Ga2At3 (No. 141) was studied in GGA-PBEsol (remark: without LO-TO splitting), where its top zone-centre optical mode equals 122 cm^-1. Within WC, Al4Cu2NiCoPt2 (No. 8) is found to have a N(E) within ~0.4 eV of E_F of 0.563 states/eV per atom. L12 titanium trialuminide (No. 221) was studied in r²SCAN, where its volume per atom equals 15.5 Å^3/atom. Ta2Nb (C2/m) was studied in GGA-PBEsol, where its volume per atom equals 17.6 Å^3/atom. Within GGA-PBEsol, InZnAuBa (No. 160) is found to have a ΔE_f of -0.42 eV per atom. GaInTi2 (No. 123) was studied in LAK, where its ΔE_f equals -0.33 eV per atom. Ni2VTiSi4 (No. 123) was studied in HSE, where its volume per atom equals 12.1 Å^3/atom. Within HSE, ZnCa2Te3 (No. 164) (remark: doubtful: it includes the strain energy of another functional's geometry) is found to have a ΔE_f of -1.26 eV per atom. AlCuPt2 (No. 139) was studied in r²SCAN, where its volume per atom equals 13.8 Å^3/atom. Ga2AgLa (No. 166) was studied in HSE03, where its volume per atom equals 22.8 Å^3/atom. Within HSE, Ti2NiPdGa2 (P-6m2) (at 12 GPa) (remark: without LO-TO splitting) is found to have a top zone-centre optical mode of 357 cm^-1. Within vdW-DF2, In2Al3AsBi4 (No. 160) is found to have a volume per atom of 36.8 Å^3/atom. Within revTPSS, Ta3C2P (P63/mmc) (on the lattice of Zr3C2P) is found to have a N(E) within ~0.4 eV of E_F of 0.521 states/eV per atom. Within r²SCAN, Pb4S2SeTe (P4mm) is found to have a volume per atom of 30.0 Å^3/atom. Within GGA-PBEsol, Sn2GePb7 (No. 160) is found to have a ΔE_f of 0.27 eV per atom. rubidium iodate (No. 160) was studied in vdW-DF3-opt2, where its computed bandgap equals 2.39 eV. In the lab, RbIO3 (R3m) shows a band gap of 4.0 eV (powder). Al2KLiS4 (No. 82) was studied in GGA-PBEsol (remark: doubtful), where its directionally averaged hole effective mass (harmonic mean) equals 2.588 m_0. MoW2GeC4 (No. 156) (biaxially strained by -0.5% in the (11-20) plane) was studied in HSE03, where its N(E) within ~0.2 eV of E_F equals 0.374 states/eV per atom, its elastic strain energy equals 0.631 meV atom⁻¹ and its avg. in-plane stress (+ = tension) equals -1.735 GPa. Ga2SrBa (No. 123) was studied in GGA-PBEsol, where its Θ_D (elastic) equals 211.0 K. Within PET-OMat-S (machine-learned potential), Be2Zn3CdSe2Te4 (C2) (-2% uniaxial strain along [100]) is found to have an elastic strain energy of 1.483 meV atom⁻¹ and a uniaxial stress (+ tensile, − compressive) of -0.889 GPa. Within HSE, Al2InNAs2 (No. 156) is found to have a computed bandgap of 0.00 eV. InAl5P6 (R3) was studied in SCAN, where its volume per atom equals 21.2 Å^3/atom. Within HISS, Hg3SnMg2Se3Te3 (No. 8) is found to have a computed minimum direct energy gap of 1.566 eV and a directionally averaged hole effective mass (harmonic mean) of 0.508 m_0. Within r²SCAN, Cu5Si (Cmmm) is found to have a N(E) within ~0.2 eV of E_F of 0.298 states/eV per atom.